First-principles data

wurtzite zinc sulphide in P6$_{3}$mc by revPBE => volume per atom 20.6 Å3/atom [expt.: volume = 19.81 Å³/atom (diffraction)]
Sr2HfTiO6 in Fm-3m by PET-OMAD-S (machine-learned potential) => volume per atom 12.7 Å3/atom
Ta$_{2}$NbC$_{3}$ in Immm by DFT-PBEsol => volume per atom 11.0 Å3/atom
Cd$_{2}$Bi$_{2}$O$_{7}$ in C2/m by DFT-PBEsol (remark: doubtful: it relaxed to a cell whose proportions differ from the given one's by over 8%) => volume per atom 16.5 Å3/atom
rutile platinum(IV) oxide by MACE-MPA-0 (machine-learned potential) => volume per atom 11.3 Å3/atom
In$_{2}$NAs in Cm by PET-MAD-S 1.6 (machine-learned potential) => volume per atom 21.3 Å3/atom
anatase hafnia by DFT-PBE => volume per atom 14.3 Å3/atom [expt.: HfO2 (P21/c): volume = 11.53 Å³/atom (diffraction)]
spinel hafnium(IV) nitride by DFT (r2SCAN) => volume per atom 13.2 Å3/atom [expt.: Hf3N4 (I-43d): volume = 10.75 Å³/atom (diffraction)]
ordered Ga$_{0.75}$Al$_{0.25}$P in P3m1, -2% uniaxial strain parallel to [0001] by MACE-MPA-0 (machine-learned potential) => volume per atom 20.7 Å3/atom
Ta$_{5}$NbN$_{6}$ in R3 by MACE-MPA-0 (machine-learned potential) (remark: doubtful: it relaxed to a cell whose proportions differ from the given one's by over 8%) => volume per atom 12.7 Å3/atom
A15 Nb3Al in Pm-3n, -1% biaxial strain in the (110) plane by DFT (r2SCAN) => volume per atom 17.3 Å3/atom
Cu5Ta3 in P-6m2 by DFT-PBEsol => volume per atom 14.4 Å3/atom
PZT 50/50 in P4mm, P4mm-type order, 67% pairs of dissimilar atoms by DFT-PBE => volume per atom 14.3 Å3/atom
Al4As3Sb in Cm by DFT-PBEsol => volume per atom 24.4 Å3/atom
CoAg$_{2}$Cu in P2/m, (010)-plane biaxial strain: -1.6% by DFT-PBEsol => volume per atom 13.7 Å3/atom
Fe5Co4Pd in P4/mmm, -2% biaxial strain in the (001) plane by DFT-PBE => volume per atom 11.8 Å3/atom
Cu$_{2}$PbPAs in P4mm, P = 6 GPa by DFT-PBE => volume per atom 19.6 Å3/atom
AlGaNAs in Pm by DFT-PBEsol => volume per atom 17.6 Å3/atom
cesium iodide in P6$_{3}$/mmc, P = 1 GPa by PBE+D4 => volume per atom 52.7 Å3/atom [expt.: CsI (Pm-3m) at ambient pressure: volume = 47.62 Å³/atom (diffraction)]
Al$_{4}$P$_{2}$AsSb in Pmm2, P = 3 GPa by DFT-PBE => volume per atom 22.7 Å3/atom
ZnSn$_{4}$SeTe$_{4}$ in I4mm by PET-MAD-S 1.6 (machine-learned potential) => volume per atom 30.0 Å3/atom
In$_{2}$GaSb$_{3}$ in Cc, (010)-plane biaxial strain: -1% by DFT (r2SCAN) => volume per atom 32.5 Å3/atom
Ga3NAs2 in Imm2 by DFT-PBEsol => volume per atom 18.2 Å3/atom
ThCr2Si2-type BaNi$_{2}$As$_{2}$, P = 1.5 GPa by DFT-PBE => volume per atom 20.0 Å3/atom